Simulation summary

According to evGW@r²SCAN, CsAlSe2 (C2/c) has a calculated smallest direct gap of 5.156 eV.
At the DFT-HSE06 level, Al2AgNaS4 (I-4) (+1% biaxial strain in the (001) plane) shows a lattice constant a of 6.010 Å, a lattice constant c of 9.824 Å, a density of 2.930 g/cm³, a mean distance to the nearest neighbour of 2.362 Å, a shortest distance from Na to its first shell of neighbours of 2.720 Å and a longest distance from Na to its first shell of neighbours of 2.720 Å.
At the HSE06+BSE level, N (P63/mmc) (+4.5% uniaxial strain along [11-20], other dimensions held) shows a binding energy of the lowest direct exciton of 6.348 eV, an energy of the lowest bright exciton of 7.469 eV and a refractive index at 589 nm with excitons of 1.380. Experimentally, unstrained N2 (solid) has a refractive index of 1.22 (4 K).
According to DFT-PBEsol, ordered In0.2Al0.8Sb0.2As0.8 (Imm2) (+1.5% biaxial strain in the (001) plane) has a lowest optical phonon at the zone centre (negative if imaginary) of 51.02 cm⁻¹.
At the DFT (LDA) level, InCu2Pd (P4/mmm) shows a density of states within about 0.2 eV of the Fermi level of 0.381 states/eV per atom and a mean Fermi velocity of 7.264 10⁵ m/s.
According to PET-MAD-S 1.6 (machine-learned potential), ordered Sn3.5Ge1.5Pb (P3m1) has a shear modulus (Hill average) of 19.80 GPa, a Young's modulus (Hill average) of 51.52 GPa, an elastic constant C11 of 73.07 GPa, an elastic constant C12 of 29.80 GPa, an elastic constant C13 of 26.28 GPa and an elastic constant C33 of 77.23 GPa.
According to DFT-PBEsol, ZrAu2Zn (P4/mmm) has a formation energy of -0.45 eV per atom.
According to AM05, CsCdBiCl6 (P312) has a calculated band gap of 4.04 eV.
According to DFT-PBEsol, SnCu2Zr (P63/mmc) has a bulk modulus of 132 GPa.
According to SCAN, PdTi2Mg2 (I4/mmm) has a density of states within about 0.2 eV of the Fermi level of 1.112 states/eV per atom.
According to rVV10, SnZrS2Te2 (P3m1) (+0.75% uniaxial strain along [11-20]) has a density of states within about 0.2 eV of the Fermi level of 0.279 states/eV per atom, an energy relative to the unstrained cell of 0.327 meV/atom and a uniaxial stress, positive in tension of 0.432 GPa.
At the DFT-HSE06 level, Cu2ZnMg2O5 (Imm2) shows a formation energy of -1.52 eV per atom.
According to DFT-PBEsol, Cd4Zn2Se2Te3S (P1) has a bulk modulus of 51 GPa.
According to r²SCAN+D3(BJ), Si3GeCl8 (Pm) has a hole mass (harmonic mean over directions) of 0.660 m_e, a highest zone-centre vibration of the computed cell of 612.6 cm⁻¹ and an energy of mixing from SiCl2 and GeCl2 in the Pnma structure of 0.773 meV/atom.
At the DFT-PBEsol level, Al5In2Sb7 (I-4m2) (remark: doubtful) shows a mean electronic relative permittivity of 13.29, a mean lattice thermal conductivity at 300 K of 11.87 W/(m K), a lattice thermal conductivity across the c axis at 300 K of 14.27 W/(m K), a mean lattice thermal conductivity at 300 K with a single isotope of each element of 11.96 W/(m K) and a long-wavelength refractive index (mean over directions) of 3.645.
At the DFT-PBEsol level, Al4Ga2N3As3 (Cm) (+1.6% uniaxial strain along [100], other dimensions held) shows a density of states within about 0.4 eV of the Fermi level of 0.099 states/eV per atom, an energy relative to the unstrained cell of 1.708 meV/atom and a uniaxial stress, positive in tension of 1.674 GPa.
At the DFT-r2SCAN level, anti-CdI2-type Ti2O (P-3m1) shows a lowest optical phonon at the zone centre (negative if imaginary) of 170.2 cm⁻¹.
According to RPA@r²SCAN, Ru2B (Pnnm) has a formation energy of 0.05 eV per atom.
According to DFT-HSE06, Na3PSe3S (R3m) has a calculated smallest direct gap of 2.280 eV.
According to r²SCAN+rVV10, Ga2Cu2S5 (P-3m1) (on the lattice of Mn2Ga2S5) (remark: doubtful) has a density of states within about 0.2 eV of the Fermi level of 0.492 states/eV per atom.
At the bond-order (force field) level, zinc-blende CdSe (F-43m) shows a volume of 27.6 Å³ per atom. Experiment gives CdSe (P63mc) a volume of 28.05 Å³/atom (diffraction).
According to DFT-PBEsol, Cu3Ge (Pm-3m) has an elastic constant C44 of 61.21 GPa, a Poisson's ratio (Hill average) of 0.350, a longitudinal speed of sound in a polycrystal of 4.954 km/s, a transverse speed of sound in a polycrystal of 2.382 km/s and an elastic Debye temperature of 346.5 K.
At the MACE-MPA-0 (machine-learned potential) level, CoMo (P4/mmm) (remark: without LO-TO splitting) shows a highest zone-center phonon frequency of 215 cm⁻¹.
According to DFT-r2SCAN, GaAlBaB2O7 (R3) has a volume of 15.2 Å³ per atom.